DFT results

Cr3GaMn2S8 [R-3m], at 300 K | r²SCAN | lattice thermal conductivity along the a axis: 11 W/(m K) | lattice thermal conductivity along the b axis: 11 W/(m K) | lattice thermal conductivity κl in the c direction: 11 W/(m K)
ZnCN2 [R-3m], at 300 K | r²SCAN | lattice thermal conductivity along the a axis: 3.8 W/(m K) | lattice thermal conductivity along the b axis: 3.8 W/(m K) | lattice thermal conductivity κl in the c direction: 7.4 W/(m K)
B2Ba2O6V [C2/m], at 600 K | r2SCAN+U | κph: 1.5 W/(m K) | isotopically pure lattice thermal conductivity: 1.5 W/(m K) | lattice thermal conductivity κL for 100 nm grains: 1.4 W/(m K) | lattice thermal diffusivity αL: 0.53 mm²/s | volumetric specific heat at constant volume: 2.84 MJ/(m³ K) | heat-capacity-weighted anharmonic phonon linewidth as a percentage of frequency: 5.9
B27 iron monoboride, at 300 K | r²SCAN (remark: metallic, and in good metals electrons carry most of the heat; the lattice part leaves out scattering by electrons, so may be too high) | lattice thermal conductivity along the a axis: 31 W/(m K) | lattice thermal conductivity along the b axis: 51 W/(m K) | lattice thermal conductivity κl in the c direction: 37 W/(m K) [measured: thermal conductivity 12 W/(m K) (293 K)]
BrHN2Sr4 [R-3m], at 300 K | r²SCAN | κph: 4.1 W/(m K) | isotopically pure lattice thermal conductivity: 4.1 W/(m K) | lattice thermal conductivity κL for 100 nm grains: 3.1 W/(m K) | lattice thermal diffusivity αL: 2.5 mm²/s | volumetric specific heat at constant volume: 1.64 MJ/(m³ K) | heat-capacity-weighted anharmonic phonon linewidth as a percentage of frequency: 3.4
O3SiV [C2/c], at 600 K | r2SCAN+U | lattice thermal conductivity along the a axis: 8.4 W/(m K) | lattice thermal conductivity along the b axis: 7.8 W/(m K) | lattice thermal conductivity κl in the c direction: 11 W/(m K)
Ag2B2MnO6 [R-3], at 600 K | r2SCAN+U | lattice thermal conductivity along the a axis: 2.1 W/(m K) | lattice thermal conductivity along the b axis: 2.1 W/(m K) | lattice thermal conductivity κl in the c direction: 0.95 W/(m K)
CaMn3O13P3 [P21/m], at 600 K | r2SCAN+U | κph: 1.6 W/(m K) | isotopically pure lattice thermal conductivity: 1.6 W/(m K) | lattice thermal conductivity κL for 100 nm grains: 1.5 W/(m K) | lattice thermal diffusivity αL: 0.50 mm²/s | volumetric specific heat at constant volume: 3.11 MJ/(m³ K) | heat-capacity-weighted anharmonic phonon linewidth as a percentage of frequency: 7.6
Ba3Ge2Mg [Ibam], at 300 K | r²SCAN | κph: 1.2 W/(m K) | isotopically pure lattice thermal conductivity: 1.2 W/(m K) | lattice thermal conductivity κL for 100 nm grains: 0.83 W/(m K) | lattice thermal diffusivity αL: 1.0 mm²/s | volumetric specific heat at constant volume: 1.15 MJ/(m³ K) | heat-capacity-weighted anharmonic phonon linewidth as a percentage of frequency: 2.9
chalcopyrite silver gallium sulfide [I-42d], at 300 K | r²SCAN | lattice thermal conductivity along the a axis: 1.1 W/(m K) | lattice thermal conductivity along the b axis: 1.1 W/(m K) | lattice thermal conductivity κl in the c direction: 0.98 W/(m K) [measured: thermal conductivity 1.5 W/(m K) (in the basal plane, 300 K), thermal conductivity 1.4 W/(m K) (along c, 293 K)]
AuNa5O4 [C2/m], at 300 K | r²SCAN | lattice thermal conductivity along the a axis: 7.1 W/(m K) | lattice thermal conductivity along the b axis: 6.0 W/(m K) | lattice thermal conductivity κl in the c direction: 7.3 W/(m K)
GeNaO5Sb [C2/c], at 600 K | r²SCAN | lattice thermal conductivity along the a axis: 2.0 W/(m K) | lattice thermal conductivity along the b axis: 1.7 W/(m K) | lattice thermal conductivity κl in the c direction: 2.1 W/(m K)
gadolinium scandate [R-3], at 300 K | r²SCAN | lattice thermal conductivity along the a axis: 6.8 W/(m K) | lattice thermal conductivity along the b axis: 6.8 W/(m K) | lattice thermal conductivity κl in the c direction: 6.8 W/(m K) [measured: GdScO3 (Pnma): thermal conductivity 3.5 W/(m K) (350 K, 3-omega)]
Ca5Sb3F [I4/mcm], at 300 K | r2SCAN+rVV10 | lattice thermal conductivity along the a axis: 1.2 W/(m K) | lattice thermal conductivity along the b axis: 1.2 W/(m K) | lattice thermal conductivity κl in the c direction: 1.4 W/(m K)
Cu2MnSnTe2Se2 [C2], at 300 K | r2SCAN+rVV10 | lattice thermal conductivity along the a axis: 4.5 W/(m K) | lattice thermal conductivity along the b axis: 4.7 W/(m K) | lattice thermal conductivity κl in the c direction: 4.9 W/(m K)
ordered Ba0.2Sr0.8FeO3 [P4/mmm], at 300 K | r2SCAN+U (remark: metallic, and in good metals electrons carry most of the heat; the lattice part leaves out scattering by electrons, so may be too high) | κph: 5.2 W/(m K) | isotopically pure lattice thermal conductivity: 5.2 W/(m K) | lattice thermal conductivity κL for 100 nm grains: 4.4 W/(m K) | lattice thermal diffusivity αL: 1.7 mm²/s | volumetric specific heat at constant volume: 3.02 MJ/(m³ K) | heat-capacity-weighted anharmonic phonon linewidth as a percentage of frequency: 4.5